{"formula": "SnSiO₄", "sg": "Pc", "case": "+1% uniaxial strain along [010]", "xc": "PBEsol", "electron effective mass m* [m₀]": 0.58}
{"formula": "Co₃NiSi₈", "sg": "Pmmm", "case": "+4.5% uniaxial strain along [100]", "xc": "PET-OMat-S (machine-learned potential)", "ΔE vs. the undeformed cell [meV atom⁻¹]": 14.03, "stress along the uniaxial loading direction (positive for tension) [GPa]": 8.268}
{"formula": "W₃Nb₃PtAg", "sg": "Pmmm", "xc": "r²SCAN", "mass density [g/cm^3]": 14.11, "average distance from each atom to its closest neighbor [Å]": 2.775, "unit cell dimension a [Å]": 3.402, "cell parameter along the b axis [Å]": 4.438, "lattice parameter c [Å]": 8.834, "mean Nb-site bond distance (CN = 12) [Å]": 2.909}
{"formula": "Y₃Si₆N₁₁", "sg": "P4bm", "case": "+1.5% biaxial strain in the (001) plane", "xc": "r²SCAN", "direction-averaged hole mass mh (harmonic mean) [m₀]": 1.699, "ΔE vs. the undeformed cell [meV atom⁻¹]": 6.097, "avg. in-plane stress (+ = tension) [GPa]": 5.703}
{"formula": "WSnS₃Se", "sg": "Pm", "xc": "PBE+D3(BJ)", "density of electronic states g(E) within roughly 0.4 eV on either side of the Fermi level [states/eV per atom]": 0.334}
{"formula": "KMgNiF₆", "sg": "Imma", "xc": "PBE+U", "net spin moment [μB/atom]": 0.00}
{"formula": "Ta₃CN₂", "sg": "Amm2", "xc": "PBE", "remark": "doubtful: the average over energy may be far from the value at the Fermi level itself, and can even change the other way", "density of electronic states g(E) within roughly 0.2 eV on either side of the Fermi level [states/eV per atom]": 0.221}
{"formula": "zircon-type ScPO4", "sg": "I41/amd", "case": "+1% biaxial strain in the (001) plane", "observed": "unstrained ScPO4 (I41/amd): volume = 10.50 Å³/atom (diffraction)", "xc": "PBE", "average volume per atom [Å³ per atom]": 11.0}
{"formula": "B1 barium selenide", "case": "at 1.5 GPa", "xc": "PBE", "direction-averaged hole mass mh (harmonic mean) [m₀]": 0.468}
{"formula": "IrAl₃", "sg": "Pm-3m", "xc": "PBEsol", "average volume per atom [Å³ per atom]": 14.2}
{"formula": "RuCo3", "sg": "C2/m", "xc": "PET-OMat-S (machine-learned potential)", "remark": "without LO-TO splitting", "highest-frequency Γ mode without LO–TO splitting [cm⁻¹]": 237}
{"formula": "MgZn2O3", "sg": "Imm2", "case": "+2.4% uniaxial strain along [001]", "xc": "PBEsol", "unit cell dimension a [Å]": 3.206, "cell parameter along the b axis [Å]": 9.576, "lattice parameter c [Å]": 4.645, "mass density [g/cm^3]": 4.729, "average distance from each atom to its closest neighbor [Å]": 1.971, "minimum distance from O to its nearest neighbors [Å]": 1.964}
{"formula": "CrMoB₂", "sg": "I-4m2", "xc": "PBEsol", "computed band gap [eV]": 0.00}
{"formula": "Mg₂PdZn", "sg": "P4/mmm", "case": "-3% uniaxial strain along [110], other dimensions held", "xc": "PET-OMat-S (machine-learned potential)", "remark": "without LO-TO splitting", "highest-frequency Γ mode without LO–TO splitting [cm⁻¹]": 282}
{"formula": "Ru (ruthenium)", "sg": "Fm-3m", "observed": "Ru (hcp, P63/mmc): bulk modulus = 319.1 GPa (powder, 300 K, XRD compression curve to 151 GPa)", "xc": "PBEsol", "bulk modulus K [GPa]": 347}
{"formula": "Ti₃NiSi₄", "sg": "Pm", "case": "+1.5% uniaxial strain along [010]", "xc": "LDA", "average volume per atom [Å³ per atom]": 13.5}
{"formula": "KNaH₂Te₂", "sg": "Pm", "case": "+1.2% uniaxial strain along [010]", "xc": "PBE+D3", "electron effective mass m* [m₀]": 0.31}
{"formula": "Al₃AsSb₂", "sg": "P3m1", "case": "+3% biaxial strain in the (11-20) plane, other dimensions held", "xc": "r²SCAN", "remark": "doubtful: it includes the strain energy of another functional's geometry", "ΔE vs. the undeformed cell [meV atom⁻¹]": 36.44}
{"formula": "Mn2PCl", "sg": "R3m", "xc": "PBEsol", "net spin moment [μB/atom]": 0.00}
{"formula": "ScVGaAs", "sg": "Pmn2₁", "case": "at 8 GPa", "xc": "PBE", "computed band gap [eV]": 0.00}
{"formula": "WMoS₃Se", "sg": "P3m1", "case": "-2.4% uniaxial strain along [0001]", "xc": "GFN1-xTB (tight binding)", "ΔE vs. the undeformed cell [meV atom⁻¹]": 3.003, "stress along the uniaxial loading direction (positive for tension) [GPa]": -2.418}
{"formula": "TaCu₅", "sg": "P6₃22", "xc": "EAM (force field)", "wavenumber of the lowest-lying optical phonon at the Brillouin zone centre (negative if imaginary) [cm⁻¹]": 61.09}
{"formula": "IrCu₆Al", "sg": "R-3m", "case": "-3% biaxial strain in the (0001) plane", "xc": "LDA", "average volume per atom [Å³ per atom]": 11.4}
{"formula": "Sr2TiNbO6", "sg": "P4/mmm", "xc": "PBEsol", "average volume per atom [Å³ per atom]": 12.4}